First-principles data

At the DD-RSH-CAM+SOC level, Zn4SeTe3 in Pmm2 shows a computed energy band gap of 2.12 eV.

At the r2SCAN level, cubic SiN₂ in Pa3̄, No. 205 (+1.5% [110] uniaxial strain, lateral dimensions fixed) shows a ⟨dNN⟩ of 1.616 Å, a distance from silicon to the closest atom in its first coordination shell of 1.893 Å and a maximum first-shell bond length around silicon of 1.912 Å.

According to PET-OMAD-S (machine-learned potential), Au2AgIn2Sn in P-4m2 (-0.75% biaxial strain in the (001) plane) has an average volume per atom of 22.5 Å^3/atom.

At the PBEsol level, InAl3PAs3 in Pmm2 (at 4 GPa) shows a computed Eg^dir of 1.170 eV.

At the revPBE0 level, cubic Sn₃GeTe₄ in Pm3̄m, No. 221 (remark: doubtful: the cell and its end members may not have kept one structure) shows a mixing energy relative to SnTe and GeTe in the Fm3̄m structure of 22.67 meV atom⁻¹.

At the HSE06 level, trigonal CsSrBiBr₆ in P312, No. 149 (+1.6% biaxial strain in (112̄0), no Poisson relaxation) shows a computed energy band gap of 4.51 eV.

According to r2SCAN, orthorhombic CsInBr₃ in Imm2, No. 44 has an a of 9.328 Å, a unit-cell parameter b of 14.79 Å, a unit-cell edge length c of 6.521 Å, a crystallographic density Dx of 3.599 g/cm^3, a ⟨dNN⟩ of 2.802 Å and an average bond length from Cs to its 8 closest atoms of 3.784 Å.

At the PBEsol level, CdSnAsSb in R3m (remark: without LO-TO splitting) shows a highest optical phonon frequency at Γ of 221 cm^-1.

At the SevenNet-0 (machine-learned potential) level, cubic La₂InSi in Fm3̄m, No. 225 shows a lowest optical-branch frequency at the BZ center (negative for an imaginary mode) of 66.39 cm^-1.

According to rVV10, 1T-NbSe₂ in P3̄m1, No. 164 (uniaxially strained by +1.5% along [11̄00]) has a mean transverse normal strain of -0.362 %.

According to WC, orthorhombic Fe₂PdPtNi₄B₄ in Amm2, No. 38 has a magnetic moment of 0.35 μB per atom.

At the HSE06 level, rhombohedral Sn₅ZnS₃Se₃ in R3, No. 146 shows a computed Eg^dir of 1.294 eV.

According to BEEF-vdW, cubic TiAl₃ has an average volume per atom of 15.7 Å^3/atom.

According to r2SCAN, Zn4N in Pm-3m has a density of states within about 0.4 eV of the Fermi energy of 0.303 states/eV per atom and an ω_max(Γ) of the simulation cell of 429.2 cm^-1.

At the PBEsol level, rhombohedral Be₂Zn₂Se₃Te in R3m, No. 160 shows a stiffness matrix element C13 of 36.50 GPa, a stiffness matrix element C33 of 138.6 GPa, a stiffness matrix element C44 of 28.46 GPa, a polycrystalline Poisson's ratio ν (Hill average) of 0.281, a longitudinal wave speed cL in a polycrystal of 4.639 km/s and an aggregate shear-wave velocity VS of 2.562 km/s.

According to r²SCAN+D3(BJ), BiTeCl in P63mc has a computed Eg^dir of 1.553 eV. Measurements on it find a band gap of 0.77 eV (an absorption edge that doping may raise slightly, at 5 K, by infrared transmission, on thin flakes).

According to N12-SX, trigonal CaTa₂O₆ in P3̄1m, No. 162 has a computed energy band gap of 5.99 eV. Measurements on CaTa2O6 (phase not stated) find a band gap of 4.0 eV.

At the HSE06 level, monoclinic BiTaO₄ in Cm, No. 8 shows a computed Eg^dir of 4.751 eV. Experimentally, BiTaO4 (P-1) has a band gap of 2.77 eV (powder, UV-visible diffuse reflectance).

According to PBEsol, monoclinic Cs₂KCo₃Se₆ in C2/m, No. 12 has a lowest optical-branch frequency at the BZ center (negative for an imaginary mode) of 48.38 cm^-1.

At the AM05 level, tetragonal HfTi₅Fe₄Ni₂ in I4/mmm, No. 139 shows a density of states within about 0.4 eV of the Fermi energy of 0.961 states/eV per atom.

According to MACE-MPA-0 (machine-learned potential), hexagonal Sc₂GeS in P6₃/mmc, No. 194 has a lowest optical-branch frequency at the BZ center (negative for an imaginary mode) of 72.46 cm^-1.

At the r²SCAN+rVV10 level, ilmenite-type ZnSiO₃ in R3̄, No. 148 shows a computed Eg^dir of 4.994 eV.

At the LDA level, InAl4P4Sb in R3m shows a computed energy band gap of 0.24 eV.

At the HSE06 level, hexagonal PbTe in P6₃/mmc, No. 194 (uniaxially strained by +1.6% along [112̄0]) shows a lowest optical-branch frequency at the BZ center (negative for an imaginary mode) of -28.07 cm^-1.